Computed values

Within PBEsol+DMFT, SrVO2 in R-3m, No. 166 (remark: not the ground state) is found to have a computed VBM–CBM gap of 3.16 eV. LaInSe2 in Amm2, No. 38 (constrained to the LaInTe2 lattice) was studied in HSE06, where its computed VBM–CBM gap equals 0.30 eV. GaS in R-3m, No. 166 (uniaxial strain ∥ [11-20]: -2%) was studied in revPBE0, where its computed VBM–CBM gap equals 3.15 eV. Experiment gives GaS (3-layer polytype, R-3m) a band gap of 2.55 eV (film, room-temperature photoluminescence). NbZn in P4/mmm, No. 123 was studied in PBEsol, where its atomic volume equals 15.5 Å^3/atom. Within PBEsol on HSE06 bands+SOC, wurtzite CdSe in P63mc is found to have a μ_h in the basal plane at 300 K of 40.21 cm2/V·s, a hole mobility parallel to c at T = 300 K of 33.39 cm2/V·s, a μ_h along the stress axis at 300 K of 40.21 cm2/V·s and a μ_p (⊥ stress, avg., 300 K) of 36.80 cm2/V·s. Experiment gives it a hole mobility of 75 cm²/(V s) (300 K), a hole mobility of 75 cm²/(V s) (single crystal, 298 K, drift mobility, semi-insulating, vapour-grown, transient EBC time-of-flight) and a hole mobility of 50 cm²/(V s) (300 K). Within LDA, Ti2N2O in Cmc2_1, No. 36 is found to have an E_f of -2.04 eV atom⁻¹. Within PBEsol, Ba2N2Te in C2/m, No. 12 is found to have a Debye temperature derived from elastic moduli of 221.1 K. Within PET-OMat-S (machine-learned potential), ordered AlP0.6As0.4 in R3m, No. 160 is found to have a Hill shear modulus of 43.60 GPa, a Young's modulus E in the Hill approximation of 109.7 GPa, an elastic stiffness coefficient c11 of 141.5 GPa, an elastic stiffness coefficient c12 of 46.48 GPa, an elastic stiffness coefficient c13 of 37.82 GPa and an elastic stiffness coefficient c33 of 151.1 GPa. Within PBEsol+SOC, CoNi3 in I4/mmm is found to have a magnetic moment of 0.88 μ_B/atom. Measurements on CoNi3 (Fm-3m) find a saturation moment per atom of 0.9 μB (extrapolated to 0 K and infinite field, magnetic induction). ordered In0.5Al0.5N in Pmc2_1, No. 26 ((010) in-plane biaxial strain of -0.8%) was studied in r2SCAN, where its atomic volume equals 12.6 Å^3/atom. In6AlSb7 in R3m, No. 160 was studied in LDA, where its computed VBM–CBM gap equals 0.00 eV. Within OFR2, Mo7Ir in Pm-3, No. 200 (remark: doubtful) is found to have a N(E) within ~0.2 eV of E_F of 0.718 states/eV per atom. Within LDA, MnPd2 in C2/m, No. 12 (remark: not the ground state) is found to have a N(E) within ~0.2 eV of E_F of 0.614 states/eV per atom, a spin polarization around the Fermi energy of 12.10 % and a highest spin magnetic moment among all atomic sites of 3.814 μB. In the lab, MnPd2 (orthorhombic, Pnma) shows an ordered moment of 4 μB (powder, for Mn, sample with 32 at% Mn, neutron diffraction). Within HSE06, SrHfO3 in Cmcm, No. 63 is found to have a frequency of the lowest Γ-point optical mode (negative values denote imaginary frequencies) of 59.71 cm⁻¹. Within r2SCAN+SOC, Nb2Pd in C2/m, No. 12 is found to have an atomic volume of 16.8 Å^3/atom. TaNb2Mn3 in P4/mmm, No. 123 was studied in LDA, where its atomic volume equals 13.5 Å^3/atom.